compound	symmetry	case	expt.	functional	remark	result
Ca2ScAuS6	Fm-3m	-	-	LDA	doubtful: it includes the strain energy of another functional's geometry	ΔEf -0.93 eV atom⁻¹
Ti2BN	Cmcm	-1.5% [010] uniaxial strain	-	r²SCAN	-	longest Ti–X distance (X = first-shell neighbor) 2.185 Å; average strain perpendicular to the loading direction 0.368 %
SnS	Pm-3m	-	SnS (Pnma): band gap 1.1 eV	GGA-PBEsol	-	computed VBM–CBM gap 0.00 eV
Hf2FeCo6	C2/m	(010)-plane biaxial strain: +1%	-	GGA-PBEsol	-	computed VBM–CBM gap 0.00 eV
ordered Mg0.5Zn0.5Se	P3m1	+3% [0001] uniaxial strain	-	vdW-DF-C09	-	electron effective mass m* 0.13 m₀
MoNi3Cu4	P-4m2	-	-	LDA	-	Debye temperature derived from elastic moduli 372.6 K
ordered Zn0.5Cd0.5Se0.25Te0.75	Amm2	-	-	HSE	-	computed direct band gap 1.381 eV; median optical excitation energy 5.332 eV
Rh3Co5	I-4m2	-	-	r²SCAN	doubtful: it includes the strain energy of another functional's geometry	ΔEf 0.02 eV atom⁻¹
InAl3S4	P63mc	-	-	PBEsol+D3(BJ)	-	ΔEf -0.82 eV atom⁻¹
NaAcPb2S4	Cccm	-	-	PET-OMat-S+D3(BJ) (machine-learned potential)	-	volume 25.9 Å³/atom
CrSi	P21/c	-	CrSi (P213): volume 12.33 Å³/atom (diffraction)	GGA-PBEsol	-	volume 11.6 Å³/atom
Rh3Au	Pm-3m	-	-	MACE-MPA-0 (machine-learned potential)	-	ΔEf 0.18 eV atom⁻¹
Au2ZnIn3	Pn-3m	in the Au2Al3Zn lattice	-	HSE12s	doubtful	N(E) within ~0.4 eV of EF 0.298 states/eV per atom
Sr2CuO2I	R-3m	(0001)-plane biaxial strain: -1.6%	-	r²SCAN	-	computed VBM–CBM gap 2.86 eV
RuAsSe	P21/c	-	-	TASK	-	computed VBM–CBM gap 0.83 eV
ordered Sc2S1.5Te1.5	Cm	-	-	PET-OMat-S+D3(BJ) (machine-learned potential)	without LO-TO splitting	ω_max(Γ) 325 1/cm
ordered Ta2Se0.25S0.75	I4mm	6 GPa	-	r2SCAN+D3(BJ)	-	optical reflectance for 589 nm light 54.52 %; n(589 nm) 2.896; k at 589 nm 3.208; n(193 nm) 2.283; k at 193 nm 2.602
Zn3SeTe2	C2/c	-	-	MACE-MPA-0 (machine-learned potential)	-	frequency of the lowest Γ-point optical mode (negative values denote imaginary frequencies) -39.52 1/cm
CoCu	P-3m1	-	-	GGA-PBEsol	-	density ρ 9.296 g/cm³; average distance from each atom to its closest neighbor 2.369 Å; lattice parameter a 3.969 Å; lattice parameter c 9.624 Å; average Cu-site bond length (8 nearest neighbors) 2.429 Å
RbTe	Pbam	-	-	LDA	-	volume 35.9 Å³/atom
Ti4TaAl5	P4/mmm	-	-	GGA-PBEsol	-	optical reflectance for 589 nm light 49.44 %; n(589 nm) 2.999; k at 589 nm 2.781; n(193 nm) 1.692; k at 193 nm 2.840
BiGaO3	P4mm	-	-	MACE-MPA-0+D3(BJ) (machine-learned potential)	-	volume 13.2 Å³/atom
KTlO	C2/m	-3.6% [010] uniaxial strain	-	LDA	-	hole effective mass (harmonic mean over directions) 1.443 m₀
Ir3RhCo6	P3m1	-	-	mTASK	-	computed VBM–CBM gap 0.00 eV